Computed values

## Be2AsN3 (Cmc21)
MVS results
calculated band-gap energy: 4.66 eV

## bismuth tetroxide (BiO2) (No. 15), biaxially strained by +3% in the (100) plane
HSE results
maximum first-shell bond length around bismuth: 2.335 Å
perpendicular strain ε⊥ along the (100) normal: 1.052 %

## Ni7Ta (No. 225)
r²SCAN results
remark: doubtful
magnetization M: 0.29 μ_B/atom

## IrIn4 (Im-3m)
DFT-LDA results
V/N: 23.3 Å³/atom

## Cu3V (No. 221)
HSE results
calculated band-gap energy: 0.00 eV

## Ir4SrP3 (No. 123)
HSEsol results
calculated band-gap energy: 0.00 eV

## WAg2Br6 (No. 148)
r²SCAN results
optical reflectance for 589 nm light: 18.59 %
real refractive index (589 nm): 2.236
extinction coefficient at 589 nm: 0.718
real refractive index (193 nm): 2.253
extinction coefficient at 193 nm: 0.875

## AgIn4I5 (R-3m)
PBEsol0 results
c33: 28.34 GPa
c44: 12.84 GPa
Poisson's ratio νH in the Hill approximation: 0.392
polycrystalline longitudinal sound velocity: 2.259 km/s
speed of sound (shear waves, polycrystal): 0.951 km/s
Debye temperature from elastic wave velocities: 95.96 K

## Sn3GeSi8 (No. 8), uniaxially strained by -2.25% along [001]
r²SCAN results
V/N: 24.9 Å³/atom

## AuSrP (No. 119)
HISS results
Hill-averaged shear modulus GH: 35.50 GPa
modulus of elasticity (Hill average): 91.56 GPa
c11: 133.7 GPa
c12: 31.97 GPa
c13: 42.27 GPa
c33: 156.2 GPa

## C6H18N8O6S2 (No. 2), biaxially strained by -3.6% in the (001) plane
r2SCAN+D3(BJ) results
V/N: 8.5 Å³/atom
experimental value: unstrained C6H18N8O6S2 (P-1): volume 9.19 Å³/atom (100 K, diffraction)

## CdNaF3 (No. 161)
DD-PBE0 results
calculated Eg (direct): 8.327 eV
median optical excitation energy: 18.10 eV